Simulation summary

Compound; Space group; Case; Functional; Remark; Result; lab value
ordered AgAlSe1.5Te0.5; C2; -; PBE; -; volume per atom 27 Å³/atom; -
ordered InP0.125As0.875; I-42m; (110) plane strained biaxially by +1.5%; GFN1-xTB (tight binding); -; volume per atom 28 Å³/atom; -
MoTaTe4; P-6m2; -; rVV10; -; Fermi-level density of states 0.659 states/eV per atom; -
scrutinyite-type tin dioxide; -; -; HSE06@PBE; -; theoretical direct band gap 2.650 eV; SnO2 (Pbcn): band gap 3.74 eV (film, optical transmission)
ordered GaTe0.25Se0.75; P3m1; -2.4% strain applied along the [11-20] axis; vdW-DF-cx; -; "reciprocal of the direction-averaged inverse hole effective mass 0.249 mₑ; strain energy 3.856 meV/atom; tension-positive uniaxial stress -2.030 GPa"; -
Ir3Si; Pm-3m; -; PBE; -; theoretical VBM–CBM gap 0.0 eV; -
PdNi3Ag2Sn2; Pm; biaxially strained by +1.5% in the (010) plane, cell otherwise fixed; PBE; -; "mean NN distance 2.703 Å; shortest Pd–X distance (X in the first shell) 2.738 Å; first-shell Pd bond distance (max.) 3.217 Å"; -
TaW7; P2/m; -; optB88-vdW; -; density of states within about 0.2 eV of the Fermi energy 0.419 states/eV per atom; -
HfMo3N4; Cmmm; -; SevenNet-0 (machine-learned potential); doubtful: it relaxed to a cell whose proportions differ from the given one's by over 8%; lowest optical-branch frequency at the BZ center (negative for an imaginary mode) -239.8 cm⁻¹; -
SnSi4C3Ge2; P3m1; -; PBE; doubtful: it includes the strain energy of another functional's geometry; E_f 0.1 eV atom⁻¹; -
ordered Ba0.6Sr0.4MnO3; P-3m1; -; PBE+U; -; "a-axis lattice constant 5.610 Å; lattice parameter c 11.60 Å"; -
ordered SnS0.5Te0.5; -; 2D sheet, biaxially strained in plane by +4%; HSE06@PBE; -; theoretical VBM–CBM gap 1.1 eV; -
Cd3HgZn2Te6; P3m1; -; PBE; -; volume per atom 34 Å³/atom; -
Ti2GeO6; C2; -; MACE-MPA-0 (machine-learned potential); -; bulk modulus K 19 GPa; -
BaCaZr2O6; Pm; -; PBE; -; volume per atom 15 Å³/atom; -
AuCu5Sn4Bi2; Cm; (001) plane strained biaxially by -2.25%; r2SCAN; -; "density of states within about 0.4 eV of the Fermi energy 0.361 states/eV per atom; mean in-plane normal stress in the tension-positive convention -3.567 GPa"; -
ordered Ba0.5Sr0.5TiO3; R3m; (0001) plane strained biaxially by -2.4%; PBE; -; theoretical VBM–CBM gap 2.2 eV; Ba0.5Sr0.5TiO3 (alloy, Pm-3m): optical gap 3.2 eV (film, spin-coated at 8000 rpm on Si(100), annealed 850 C, reflectance Tauc plot)
GaAl2Sb3; P3m1; at 4 GPa; PBE; -; volume per atom 28 Å³/atom; -
Ag2CuAl2; Immm; (001) plane strained biaxially by +0.5%; PBE; -; "first-shell Al bond distance (max.) 2.996 Å; perpendicular strain ε_⊥ along the (001) normal -0.334 %"; -
Cu2Sb2Se5; -; 2D sheet, biaxially strained in plane by -2%; vdW-DF-cx; -; theoretical VBM–CBM gap 0.0 eV; -
Ge2SeTe; P4/mmm; at 2 GPa; AM05; -; volume per atom 23 Å³/atom; -
D019 Fe3Ge; -; -; revTPSS; -; "density of states within about 0.2 eV of the Fermi energy 0.549 states/eV per atom; near-E_F spin polarization -23.14 %; maximum local spin moment 2.172 Bohr magnetons"; ordered moment 2 μB (hexagonal kagome, Mn3Sn type, for Fe)
KZnP; P63/mmc; +1% biaxial strain in the (0001) plane; PET-OMat-S+D3(BJ) (machine-learned potential); without LO-TO splitting; maximum zone-center phonon frequency (no LO-TO splitting) 309 cm⁻¹; -
monoclinic Cu6Sn5; -; (001) plane strained biaxially by -3%; r2SCAN; -; "first-shell Cu bond distance (max.) 2.885 Å; perpendicular strain ε_⊥ along the (001) normal 3.202 %"; -